First-principles data

Within HSEsol, B1 CdO is found to have a computed E_gap of 0.9 eV. Experimentally, CdO (Fm-3m) has an optical gap of 2.3 eV (direct).
Bi7O5F11 (C2) (on the r2SCAN structure) was studied in LAK, where its computed E_gap equals 4.6 eV. In the lab, it shows a band gap of 4.05 eV (UV-vis diffuse reflectance).
Within G₀W₀@PBE, Pb2O3 (P21/c) (on the r2SCAN structure) is found to have a computed E_gap of 2.0 eV.
gahnite (ZnAl2O4) (on the r2SCAN structure) was studied in LC-ωPBE, where its computed E_gap equals 11.6 eV.
KY(TeO3)2 (Pnma) (on the r2SCAN structure) was studied in mBJ, where its computed E_gap equals 4.0 eV.
braunite (Mn7SiO12) was studied in B3LYP, where its computed E_gap equals 2.1 eV.
Within r2SCANh, Nd4InSbS9 (P43212) (on the r2SCAN structure) (remark: 4f levels left out) is found to have a computed E_gap of 3.2 eV. Measurements on Nd4InSbS9 (tetragonal) find a band gap of 2.12 eV.
green phase BaSm2CuO5 was studied in PBE0 (remark: 4f levels left out), where its computed E_gap equals 4.4 eV.